Calculated properties

r2SCAN predicts that AlBP2 (P3m1) (-1.5% uniaxial strain parallel to [1-100]) has a strain energy of 2.254 meV per atom and a uniaxial stress σ (positive in tension) of -2.982 GPa. WC gives ordered HgSe0.75S0.25 (P-43m) an excess enthalpy over a mechanical mixture of F-43m HgS and F-43m HgSe of 3.970 meV per atom. PET-OMat-S (machine-learned potential) predicts that NbRuRhGa (P4mm) has a single-crystal elastic constant C44 of 80.59 GPa, a VRH Poisson's ratio of 0.374, a longitudinal acoustic velocity (polycrystalline average) of 5.240 km/s, a shear sound speed (polycrystalline) of 2.349 km/s and a θ_D from the mean sound velocity of 319.4 K. PBEsol gives LiBeSb (P4/nmm) (remark: doubtful) a low-frequency dielectric constant of 17.3. PET-OMAD-S (machine-learned potential) gives PbTa2O6 (P-31m) a volume of 14.4 Å³ per atom. PBEsol predicts that alpha-GeTe (-1% uniaxial strain parallel to [1-100]) has a longitudinal acoustic velocity (polycrystalline average) of 3.753 km/s, a shear sound speed (polycrystalline) of 2.303 km/s and a θ_D from the mean sound velocity of 255.1 K. In the lab, unstrained GeTe (R3m) shows a longitudinal speed of sound of 3437 m/s, a transverse speed of sound of 1.8 km/s (polycrystal, resonant ultrasound spectroscopy) and a Debye temperature of 166 K (calorimetric, from liquid-helium-range heat capacity). MACE-MPA-0 (machine-learned potential) gives TaTiW2 (P4/mmm) a volume of 16.6 Å³ per atom. PET-OMAD-S (machine-learned potential) gives LaPb3 (Pm-3m) (at a pressure of 2 GPa) a volume of 28.3 Å³ per atom. Experiment gives LaPb3 (Pm-3m) at ambient pressure a volume of 30.16 Å³/atom (diffraction). LDA gives AuCuIn2 (P-3m1) an E_form of -0.08 eV per atom. revPBE predicts that ordered AlAs0.5Sb0.5 (P-4m2) (under biaxial strain of +1% in the (001) plane) has a calculated smallest direct gap of 0.792 eV. PBEsol gives NaTl-type LiCd (Fd-3m) an electronic density of states near the Fermi level (within about 0.2 eV) of 0.326 states/eV per atom, an average band velocity magnitude at E_F of 10.35 10⁵ m/s, a polycrystalline shear modulus in the Voigt-Reuss-Hill approximation of 18.00 GPa, a VRH Young's modulus of 47.15 GPa, a single-crystal elastic constant C11 of 49.15 GPa and a single-crystal elastic constant C12 of 37.49 GPa. PW91 predicts that B1 MgO (at a pressure of 6 GPa) has a volume of 9.4 Å³ per atom. Experiment gives MgO (Fm-3m) at ambient pressure a volume of 9.34 Å³/atom (296 K, diffraction). PW91 predicts that LaCu2Si2 (I4/mmm) has an electronic density of states near the Fermi level (within about 0.2 eV) of 0.290 states/eV per atom. PBEsol gives rutile PtO2 an electronic density of states near the Fermi level (within about 0.2 eV) of 0.491 states/eV per atom. PBE gives LaAlSi (P-6m2) (in the unit cell of SrAlSi) an average band velocity magnitude at E_F of 4.206 10⁵ m/s. PBE predicts that hcp Mg has a volume of 22.9 Å³ per atom. Experiment gives Mg (P63/mmc) a volume of 23.24 Å³/atom (diffraction).